We ran DFT-PBE on rhombohedral In1 O4 Sc1 Zn1 (R3m) and found that its a-axis lattice constant is 3.437 angstrom, its c is 26.86 angstrom, its density is 5.241 g/cm^3, its avg. NN distance rNN is 2.055 angstrom, its smallest first-neighbour distance of oxygen is 1.985 angstrom and its longest O–X distance (X = first-shell neighbor) is 2.260 angstrom.

We ran DFT-PBEsol on titanium(IV) oxide-II (Pbcn) (-1.5% uniaxial strain parallel to [001]) and found that its a-axis lattice constant is 4.566 angstrom, its b is 5.516 angstrom, its c is 4.806 angstrom, its density is 4.383 g/cm^3, its avg. NN distance rNN is 1.863 angstrom and its smallest first-neighbour distance of titanium is 1.863 angstrom. In the lab, TiO2 (Pbcn) shows a = 4.531, b = 5.501, c = 4.906 Å (powder, on the paper's own axes). In the lab, unstrained TiO2 (TiO2 II (α-PbO2 type), Pbcn) shows a density of 4.329 g/cm³.

We ran DFT (LDA) on W3MoO12 (Cmmm) and found that its a-axis lattice constant is 7.571 angstrom, its b is 15.14 angstrom, its c is 3.786 angstrom, its density is 6.423 g/cm^3, its avg. NN distance rNN is 1.891 angstrom and its smallest first-neighbour distance of tungsten is 1.892 angstrom.

We ran DFT-r2SCAN on Ti2PtPdSi2 (Pmn21) (+1% biaxial strain in the (100) plane) and found that its a-axis lattice constant is 3.749 angstrom, its b is 6.407 angstrom, its c is 7.440 angstrom, its density is 8.426 g/cm^3, its avg. NN distance rNN is 2.489 angstrom and its smallest first-neighbour distance of silicon is 2.410 angstrom.

We ran DFT (LDA) on rhombohedral Au3 Co3 Sn2 (R3m) and found that its a-axis lattice constant is 4.094 angstrom, its c is 26.86 angstrom, its density is 12.84 g/cm^3 and its avg. NN distance rNN is 2.547 angstrom.

When orthorhombic K1 Lu1 O6 Sn2 (Amm2) (at a pressure of 1.5 GPa) is calculated with DFT-r2SCAN, the a-axis lattice constant is 8.058 angstrom, the b is 5.642 angstrom, the c is 5.771 angstrom, the density is 6.931 g/cm^3, the avg. NN distance rNN is 2.116 angstrom and the mean bond length between the K site and its 20 nearest neighbours is 3.191 angstrom.

When monoclinic ordered RuGe0.5Si0.5 (P2_1) (at a pressure of 1.5 GPa) is calculated with DFT-PBEsol, the a-axis lattice constant is 4.745 angstrom, the b is 4.752 angstrom, the c is 4.759 angstrom, the density is 9.376 g/cm^3, the avg. NN distance rNN is 2.409 angstrom and the smallest first-neighbour distance of silicon is 2.392 angstrom.

When hexagonal Mo1 Nb2 S8 W1 (P-6m2) (+1% uniaxial strain parallel to [11-20]) is calculated with rev-vdW-DF2, the a-axis lattice constant is 3.245 angstrom, the c is 24.40 angstrom, the density is 5.354 g/cm^3, the avg. NN distance rNN is 2.441 angstrom, the smallest first-neighbour distance of molybdenum is 2.422 angstrom and the longest Mo–X distance (X = first-shell neighbor) is 2.432 angstrom.

We ran DFT-PBEsol on monoclinic magnesium germanium nitride (MgGeN2) (P2_1/c) (+1% isotropic strain within the (010) plane) and found that its a-axis lattice constant is 5.594 angstrom, its b is 6.454 angstrom, its c is 5.597 angstrom, its density is 4.110 g/cm^3, its avg. NN distance rNN is 1.920 angstrom and its smallest first-neighbour distance of nitrogen is 1.883 angstrom. Experiment gives unstrained MgGeN2 (Pna21) a density of 4.41 g/cm³ (X-ray density, X-ray powder diffraction).

We ran DFT-PBE on tetragonal Ga1 Li1 O6 Ti2 (P4/mmm) and found that its a-axis lattice constant is 3.862 angstrom, its c is 7.628 angstrom, its density is 3.917 g/cm^3 and its avg. NN distance rNN is 2.069 angstrom.

We ran DFT-PBEsol on tetragonal K1 Na1 S6 Ta2 (P4/mmm) (at a pressure of 8 GPa) and found that its a-axis lattice constant is 4.676 angstrom, its c is 9.348 angstrom, its density is 5.007 g/cm^3, its avg. NN distance rNN is 2.528 angstrom, its smallest first-neighbour distance of tantalum is 2.330 angstrom and its longest Ta–X distance (X = first-shell neighbor) is 2.344 angstrom.

We ran DFT-PBEsol on Bi2TaNbO8 (Pm) and found that its a-axis lattice constant is 4.560 angstrom, its b is 3.213 angstrom, its c is 11.40 angstrom, its density is 8.152 g/cm^3, its avg. NN distance rNN is 2.046 angstrom and its conventional-cell β is 90.11 degrees.